Calculated properties

* CaRuC (space group P4/nmm): PBEsol bulk modulus 57 GPa
* rhombohedral YInF6 (space group R-3): PBEsol (remark: without LO-TO splitting) highest zone-center phonon frequency 606 cm-1
* monoclinic PdAuAg2Sn6 (space group P2): r²SCAN formation energy 0.00 eV/atom
* tetragonal MoCo4Ga3 (space group P4/mmm): PBEsol lowest optical phonon at the zone centre (negative if imaginary) 96.15 cm⁻¹
* trigonal Mo2SSe2Te (space group P3m1), +2% (0001) biaxial strain: evGW@r²SCAN calculated band gap 0.68 eV
* tetragonal NaAg2GeSi (space group I4mm): PBEsol formation energy 0.01 eV/atom
* hexagonal CrS (space group P63/mmc): BEEF-vdW density of states within about 0.2 eV of the Fermi level 0.858 states/eV per atom, mean Fermi velocity 2.625 10⁵ m/s, largest spin moment on one atom 2.836 μB, magnetocrystalline anisotropy (positive for an easy axis) -0.016 meV/atom, magnetocrystalline anisotropy per volume (positive for an easy axis) -0.170 MJ/m³, orbital moment of the most magnetic element -0.018 μB; vs measured: CrS (monoclinic, C2/c): ordered moment 3.4 μB (for Cr, neutron diffraction)
* BiFeO3 (space group P4mm): rev-vdW-DF2 volume 13.1 Å³/atom; vs measured: BiFeO3 (R3c): volume 12.40 Å³/atom (10 K, diffraction)